First-principles data

SiC₇ (#215), +2% biaxial strain in the (001) plane by DFT-PBE (remark: without LO-TO splitting) → top zone-centre optical mode 1179 cm⁻¹
NbZrO4 (P-4m2), +1.2% biaxial strain in the (001) plane by DFT-PBEsol → calculated bandgap 0.00 eV
Ti₂GaSeS₂ (#5), +1.2% uniaxial strain along [010] by DFT-PBE → average volume per atom 17.6 Å³ per atom
ScPb₂NbO₆ (#25), +0.8% uniaxial strain along [010] by DFT (LDA) (remark: doubtful) → hole effective mass (harmonic mean over directions) 0.494 m₀
MgCrO₃ (#221) by DFT-PBEsol → net magnetic moment μ 0.29 μB per atom
Mo₂CB (#166) by SevenNet-l3i5 (machine-learned potential) (remark: doubtful: it relaxed to a cell whose proportions differ from the given one's by over 8%) → average volume per atom 11.1 Å³ per atom
WMoS₂Te₂ (#6), +1.6% uniaxial strain along [010] by vdW-DF-cx → mean density of states in a window of roughly ±0.4 eV centred on EF 0.323 states/eV per atom
CaBaTi₂O₆ (#123), on the lattice of CaPbTi2O6 by DFT (LDA) → calculated direct gap Eg,dir 1.978 eV
ordered CuS₀.₅Se₀.₅ (#99) by rev-vdW-DF2 → mean density of states in a window of roughly ±0.2 eV centred on EF 0.742 states/eV per atom, avg. Fermi velocity vF 4.003 10⁵ m/s, polycrystalline shear modulus in the Voigt-Reuss-Hill approximation 13.16 GPa, modulus of elasticity (Hill average) 35.33 GPa, second-order elastic constant C11 78.97 GPa, second-order elastic constant C12 27.01 GPa
Ni₃Au₃Sn₂ (#166), +3% biaxial strain in the (10-10) plane, other dimensions held by DFT (r2SCAN) → calculated bandgap 0.00 eV
ordered Hf₀.₅Zr₀.₅O₂ (#7), +2% uniaxial strain along [010] by DFT-PBE → longest Zr bond length in the first coordination shell 2.299 Å
CuAl₂ (copper dialuminide) (#164) by EAM (force field) (remark: doubtful: it relaxed to a cell whose proportions differ from the given one's by over 8%) → average volume per atom 15.2 Å³ per atom [expt.: CuAl2 (I4/mcm): volume 14.96 Å³/atom (diffraction)]
A15 trichromium silicide by DFT (LDA) → average volume per atom 10.8 Å³ per atom [expt.: volume 11.81 Å³/atom (diffraction)]
rock salt yttrium arsenide, at 4.5 GPa by DFT-PBEsol → mean density of states in a window of roughly ±0.2 eV centred on EF 0.119 states/eV per atom
Ba₂ZrTiO₆ (#123), -3% biaxial strain in the (110) plane by DFT-PBE → me* 0.63 m₀
wurtzite copper(I) chloride by r2SCAN+D3(BJ) → me* 0.27 m₀ [expt.: CuCl (F-43m): electron mass 0.43 m_e (experimental value from a literature table)]
HfTaV₂Si₄ (#47) by DFT (r2SCAN) → mean density of states in a window of roughly ±0.2 eV centred on EF 0.515 states/eV per atom
Pb₂ZrHfO₆ (#160) by DFT-PBE → vt (polycrystal) 2.544 km/s, Debye characteristic temperature from elastic data 344.4 K
PbSi2C3 (P63mc) by DFT-PBEsol → second-order elastic constant C33 421.6 GPa, second-order elastic constant C44 88.22 GPa, isotropic Poisson ratio (VRH) 0.219, longitudinal sound speed in the polycrystalline material 7.015 km/s, vt (polycrystal) 4.208 km/s, Debye characteristic temperature from elastic data 594.3 K
CdSnSb₂ (#160), -1.5% biaxial strain in the (0001) plane by DFT-PBEsol → mean density of states in a window of roughly ±0.2 eV centred on EF 0.216 states/eV per atom, avg. Fermi velocity vF 5.102 10⁵ m/s, strain energy Es 4.193 meV per atom, half-trace of the in-plane stress tensor (compression negative) -1.271 GPa
CdZnSn2O6 (R3), -1.5% uniaxial strain along [11-20], other dimensions held by DFT (LDA) → calculated bandgap 1.30 eV
SrAl₂HfO₆ (#155), at 4.5 GPa by SevenNet-0 (machine-learned potential) → average volume per atom 10.2 Å³ per atom
ordered Hg₀.₅Cd₀.₅Se (#156) by DFT-PBEsol → second-order elastic constant C44 11.99 GPa, isotropic Poisson ratio (VRH) 0.374, longitudinal sound speed in the polycrystalline material 3.200 km/s, vt (polycrystal) 1.434 km/s, Debye characteristic temperature from elastic data 157.7 K
MnBiS2Cl (C2/m), +3% biaxial strain in the (001) plane, other dimensions held by PBE+U → maximum local spin moment 4.569 μB